DFT results

| compound | space group | system | method | remark | result | expt. |
|---|---|---|---|---|---|---|
| In<sub>4</sub>Sb<sub>3</sub>AsSn<sub>4</sub>S<sub>4</sub> | R3m | - | r²SCAN | - | computed band gap 0.00 eV | - |
| YSc<sub>2</sub>In<sub>2</sub>N<sub>5</sub> (110) surface | I4/mmm | 9.3 Å thin film | PET-OMAD-S (machine-learned potential) | - | surface energy 0.95 J/m2 | - |
| HfTa3WC5 | I4mm | (110) surface, 6.7 Å film | HSE12s | - | computed band gap 0.00 eV | - |
| Ta<sub>2</sub>AuAl | P4mm | - | r2SCAN+SOC | doubtful: it includes the strain energy of another functional's geometry | energy of formation -0.20 eV/atom | - |
| NbNi2Al3 | P4/mmm | - | r2SCAN+rVV10 | - | computed band gap 0.00 eV | - |
| AgF | P6<sub>3</sub>/mmc | - | LDA | doubtful: it includes the strain energy of another functional's geometry | energy of formation -0.94 eV/atom | AgF (NaCl type, Fm-3m): formation enthalpy = -48.5 kcal/mol (298 K) |
| TaV<sub>3</sub>Te<sub>8</sub> | P-6m2 | neutral antisite vanadium on the Te sublattice (site 2 of 4), pure-element reservoirs, 36-atom supercell | MACE-MPA-0 (machine-learned potential) | doubtful: it includes the strain energy of another functional's geometry | defect formation energy 3.59 eV | - |
| Hf<sub>3</sub>Mn<sub>2</sub>Ir (101) surface | P4/mmm | 12.0 Å thin film | LDA | - | work function 3.38 eV | - |
| cubic perovskite KTaO<sub>3</sub> | - | - | HISS | - | computed widest gap near the Fermi level 4.365 eV; computed gap between filled and empty levels 4.365 eV | band gap = 3.5 eV (powder, diffuse reflectance) |
| HgZn<sub>2</sub>S<sub>3</sub> | R3 | neutral antisite Zn on the Hg sublattice (site 1 of 2), 24 atoms per supercell | HSE06 | - | computed widest gap near the Fermi level 2.174 eV; computed gap between filled and empty levels 2.174 eV | - |
| Cs2Cd2SnTe4 | C2/m | (010) surface, 7.0 Å film | r²SCAN | - | electron affinity 2.08 eV | - |
| hP16-WB<sub>3</sub> | - | neutral interstitial N atom, 48 atoms per supercell | r²SCAN | - | density of states within about 0.4 eV of the Fermi level 0.150 states/eV per atom | - |
| BaAu2GeTe4 | I222 | (010) surface, 7.9 Å film | r2SCAN+SOC | doubtful: it includes the strain energy of another functional's geometry | surface energy 0.16 J/m2 | - |
| Co2PtAl3 | P4/mmm | - | MACE-MPA-0 (machine-learned potential) | doubtful: it relaxed to a cell whose proportions differ from the given one's by over 8%; without LO-TO splitting | top optical phonon 348 cm-1 | - |
| SrAgO<sub>2</sub> (110) surface | C2/m | 20.0 Å thin film | r2SCAN+rVV10 | - | work function 5.41 eV | - |
| Ti<sub>2</sub>Cu<sub>3</sub>Si (10-10) surface | P6<sub>3</sub>/mmc | 12.6 Å thin film | HSEsol | - | net moment 0.50 μB/atom | - |
| CsK<sub>3</sub>V<sub>4</sub>N<sub>8</sub> | P-4m2 | - | MACE-MPA-0 (machine-learned potential) | - | energy of formation -0.77 eV/atom | - |
| GaAlBP<sub>3</sub> | P3m1 | - | GGA-PBEsol | - | computed widest gap near the Fermi level 0.414 eV; computed gap between filled and empty levels 0.414 eV | - |
| WMo5C3 | Cm | neutral W vacancy, 36-atom cell | GGA-PBEsol | - | density of states within about 0.4 eV of the Fermi level 0.490 states/eV per atom | - |
| Pb3Se2Te | P-3m1 | (11-20) surface, 8.8 Å film | r2SCAN+rVV10 | doubtful: it includes the strain energy of another functional's geometry | surface energy 0.44 J/m2 | - |
| TaNi<sub>5</sub> | F-43m | substitutional Cu impurity at the Ni site (16-fold site), substituted fraction x = 1/20 | GGA-PBEsol | - | lattice constant a 6.510 Å; mean distance from the doped site to its 16 nearest neighbours 2.737 Å; change in volume per atom 0.412 % | - |
| LaY<sub>3</sub>Te<sub>4</sub> | Cmmm | neutral vacant Y site (site 1 of 2), pure-element reservoirs, 48-atom supercell | PET-OMAD-S (machine-learned potential) | - | defect formation energy 1.33 eV | - |
| Co<sub>2</sub>AgCu<sub>2</sub>Al<sub>5</sub> | Cm | - | GGA-PBEsol | without LO-TO splitting | top optical phonon 397 cm-1 | - |
| Ti3Mo2Si3C8 | P3m1 | Al substituting for Si (site 1 of 3), 16.7% Al | r²SCAN | - | lattice constant a 3.198 Å; lattice constant c 21.89 Å; mean distance from the doped site to its 4 nearest neighbours 1.996 Å; change in volume per atom 0.979 % | - |
| Cd<sub>2</sub>HgO<sub>3</sub> | R-3m | substitutional Bi impurity at the Cd site, substituted fraction x = 1/8 | r²SCAN | - | lattice constant a 3.456 Å; lattice constant c 27.15 Å; mean distance from the doped site to its 6 nearest neighbours 2.374 Å; change in volume per atom 3.335 % | - |
| NaScAs<sub>2</sub>O<sub>7</sub> | C2 | neutral vacant As site, 33 atoms per supercell | RS-DDH | - | computed widest gap near the Fermi level 4.351 eV; computed gap between filled and empty levels 4.351 eV; net spin moment of the cell 1 μB; largest spin moment on one atom 0.381 μB | - |
| ordered CdS<sub>0.5</sub>Te<sub>0.5</sub> | I-42d | - | N12-SX | - | computed band gap 1.63 eV | - |
| V<sub>4</sub>FeCo<sub>3</sub>Pt<sub>2</sub>Ni<sub>6</sub> | C2 | - | r²SCAN | - | volume 11.9 Å³/atom | - |
| NbIr2Cu | - | (100) film, about 8 Å thick ({110} on the underlying tetragonal axes) | TM | - | computed band gap 0.00 eV | - |
| MnNi<sub>2</sub>Zn (110) surface | Fm-3m | 8.0 Å thin film | GGA-PBEsol | - | density of states within about 0.2 eV of the Fermi level 0.563 states/eV per atom; largest spin moment on one atom 3.634 μB | - |
| YTi<sub>2</sub>Ir<sub>2</sub> | - | (100)-cut slab, roughly 8 angstroms thick, using the ordered phase's crystallographic axes, outermost iridium atoms replaced by platinum | HSE06 | doubtful | work function 3.61 eV | - |
| TiPtSe3Te | P3m1 | - | LDA | - | density of states within about 0.4 eV of the Fermi level 0.486 states/eV per atom | - |